Simulation summary

Calculations on Sr3LiSbO6 (space group R-3c) with G0W0 with spin-orbit coupling yield a calculated energy band gap of 5.86 eV.
Calculations on Co4Ti3Ge3 (space group Imm2) with hybrid DFT (HSE06) yield a calculated energy band gap of 0.00 eV.
Calculations on NbTh2Ba2CsO9 (space group P-3m1) with hybrid DFT (HSE06) yield a calculated energy band gap of 4.48 eV.
With r²SCAN+rVV10, we obtain for SnTiF8 (space group P2) a calculated energy band gap of 4.64 eV.
Calculations on NbLi3O4 (space group I-42m) (no spin) with DFT (r2SCAN) yield a calculated energy band gap of 5.84 eV.
Calculations on AlZn2SbN4 (space group I-4) with r²SCANh yield a calculated energy band gap of 2.29 eV.
With hybrid DFT (HSE06), we obtain for Be2SrN2 (space group I4/mcm) a calculated energy band gap of 3.06 eV.
Calculations on Pd2NpSi2 (space group I4/mmm) with DFT (r2SCAN) yield a calculated energy band gap of 0.00 eV.
With r²SCAN+U, we obtain for Ca3Mn2O7 (space group I4/mmm) a calculated energy band gap of 1.23 eV. Measurements on Ca3Mn2O7 (Cmc21) find a band gap of 1.29 eV (polycrystal, 295 K, diffuse reflectance).
With r²SCAN+D4, we obtain for IO2F (space group Pnma) a calculated energy band gap of 3.07 eV.
Calculations on BiTeI (space group R3m) with hybrid DFT (HSE06) yield a calculated energy band gap of 1.72 eV. In experiments on BiTeI (P3m1), the optical gap is 0.39 eV (295 K, absorption).
Calculations on PdNi4YP3 (space group Cmcm) with DFT (r2SCAN) yield a calculated energy band gap of 0.00 eV.